{"compound": "zirconium mononitride", "space_group": "R-3m", "system": "spin-orbit: if heavy", "method": "linear response in r2SCAN", "electron-phonon coupling λ": 0.64, "lab value": "ZrN (Fm-3m): electron–phonon coupling constant = 0.6266 (by McMillan's formula)"}
{"compound": "K3NaGa4O8", "space_group": "P21", "method": "DFT-r2SCAN", "volume [Å³/atom]": 14.8}
{"compound": "Tb3Ge2ReO12", "space_group": "C2/c", "method": "DFT-r2SCAN", "volume [Å³/atom]": 12.0}
{"compound": "Y3CaSi8", "space_group": "P6/mmm", "method": "DFT-PBEsol", "net magnetic moment [μB/atom]": 0.00}
{"compound": "rock-salt GeS", "space_group": "Fm-3m", "system": "(110) surface", "method": "DFT-r2SCAN", "remark": "perhaps lowered by a distortion", "surface energy [J/m2]": 0.12}
{"compound": "ZrCuTlSe3", "space_group": "Cmcm", "system": "temperature: 900, bands: hse06, carriers: holes, doping: 19", "method": "r2SCAN's bands fitted to HSE06's (with spin-orbit coupling)", "band gap of the bands used, in HSE06 with spin-orbit coupling [eV]": 0.99}
{"compound": "lithium calcium orthophosphate", "space_group": "P63", "system": "(10-11) facet", "method": "DFT-r2SCAN", "surface energy [J/m2]": 0.85}
{"compound": "ZrIn3Na2Te6", "space_group": "R-3m", "method": "r2SCAN+rVV10", "remark": "the magnetic order is undecided", "net magnetic moment [μB/atom]": 0.07}